DFT results

Al3P2As (space group P3m1, No. 156), -3.6% biaxial strain in the (0001) plane by GGA-PBEsol => volume per atom 20.2 Å^3/atom
Be4CuZn (space group F-43m) by GGA-PBE => volume per atom 9.4 Å^3/atom
vanadium(IV) oxide(B) (space group C2/m, No. 12) by GGA-PBE => volume per atom 11.5 Å^3/atom; vs expt.: volume 11.42 Å³/atom (diffraction)
ThCr2Si2-type LaCo2P2 (space group I4/mmm), spins ferromagnetic by AM05 => volume per atom 15.3 Å^3/atom
MgSnO2 (space group Pm, No. 6) by rev-vdW-DF2 => volume per atom 15.4 Å^3/atom
TiWN2 (space group P3m1, No. 156) by GGA-PBE => volume per atom 12.0 Å^3/atom
ordered W0.5Mo0.5O3 (space group P4/nmm, No. 129), -0.5% biaxial strain in the (110) plane by PET-MAD-S 1.6 (machine-learned potential) => volume per atom 14.0 Å^3/atom
zinc-blende CdS (space group F-43m) by PET-OMat-S (machine-learned potential) => volume per atom 26.1 Å^3/atom; vs expt.: volume 24.81 Å³/atom (diffraction)
CoWSi2 (space group P4/mmm) by PET-OMat-S (machine-learned potential) => volume per atom 12.8 Å^3/atom
Sr2TiSnO6 (space group I4/m, No. 87), +0.8% uniaxial strain along [100] by MACE-MPA-0 (machine-learned potential) => volume per atom 13.0 Å^3/atom
InAlNAs (space group P3m1, No. 156) by PET-OMAD-S (machine-learned potential) => volume per atom 18.7 Å^3/atom
lanthanum orthotantalate (LaTaO4) (space group P-4m2, No. 115) by SevenNet-0 (machine-learned potential) => volume per atom 12.5 Å^3/atom; vs expt.: LaTaO4 (Cmc21): volume 13.70 Å³/atom (diffraction)
GeSi2C2Sn (space group P3m1), +2.25% biaxial strain in the (0001) plane by PET-OMat-S (machine-learned potential) => volume per atom 16.3 Å^3/atom
Bi5PSe3Te3 (space group P3m1, No. 156) by GFN1-xTB (tight binding) => volume per atom 26.8 Å^3/atom
Pb4FeTaO8 (space group Cmmm, No. 65) by SevenNet-l3i5 (machine-learned potential) => volume per atom 14.9 Å^3/atom
Sr2CdFeO4 (space group I4/mmm, No. 139) by GGA-PBEsol => volume per atom 14.1 Å^3/atom